Task: estimate the PBEsol result for W5Mo7 (P2/m) (+2% biaxial strain in the (001) plane) (remark: doubtful).
Answer: refractive index at 589 nm 4.310

Q: What does r2SCAN give for FePdSe₄ (R3̄)?
A: The electronic density of states near the Fermi level (within about 0.4 eV) is 0.584 states/eV per atom and the ΔE relative to the P21/c configuration is 14.99 meV atom⁻¹.

Q: What does PET-OMat-S (machine-learned potential) give for GeSe (germanium selenide) (P6₃/mmc) (at 1 gigapascals)?
A: The average volume per atom is 22.9 Å³/atom.
When GeSe (Pnma) at ambient pressure is measured, the volume is 22.91 Å³/atom (diffraction).

Q: What does SCAN give for Sn3S2Se4 (P-3m1) (P-3m1 order with 33% unlike pairs) (remark: doubtful: it includes the strain energy of another functional's geometry)?
A: The formation energy per atom is -0.38 eV atom⁻¹.

Q: What does GAM give for FrAg₂CuTe₂ (C2/m) (remark: doubtful: it relaxed to a cell whose proportions differ from the given one's by over 8%)?
A: The lowest zone-center optical phonon frequency (negative if imaginary) is 33.64 1/cm.

Task: estimate the PBEsol+DMFT result for ScRhSi (Pnma).
Answer: largest long-lived d-shell local moment in the paramagnetic state 0.008 μ_B, instantaneous d-shell moment (maximum over sites) 1.184 μ_B and quasiparticle mass enhancement factor m*/mb 1.028

Task: estimate the r2SCAN result for cubic trivanadium silicide (-1% strain applied along the [110] axis).
Answer: electronic density of states near the Fermi level (within about 0.2 eV) 1.381 states/eV per atom, strain energy per atom -0.297 meV atom⁻¹ and stress along the uniaxial loading direction (positive for tension) -1.074 GPa

Task: estimate the PBEsol result for SrMgPt₄Sn₂ (R3̄m) (+0.5% strain applied along the [0001] axis).
Answer: average volume per atom 19.8 Å³/atom

Q: What does r2SCAN+SOC give for Fe2Co (I4/mmm)?
A: The magnetization M is 2.44 μB/atom.

Task: estimate the r2SCAN result for Mg₄LaAl₃ (P4/mmm) (-1% equibiaxial strain in (100)).
Answer: cell length c 9.032 Å, density 2.765 g/cm3, mean distance to the closest neighbouring atom 2.804 Å, shortest Al–neighbor distance in the first coordination shell 2.469 Å, longest Al–neighbour distance in the first coordination sphere 2.814 Å and εzz (z normal to the (100) plane) 0.684 %

Task: estimate the r2SCAN result for In₂B₂Al₃As₇ (R3m) (-2% equibiaxial strain in (0001)).
Answer: average volume per atom 21.2 Å³/atom

Q: What does GW (G0W0@HSE06) give for TiSn2O6 (P-31m)?
A: The calculated VBM–CBM gap is 4.33 eV.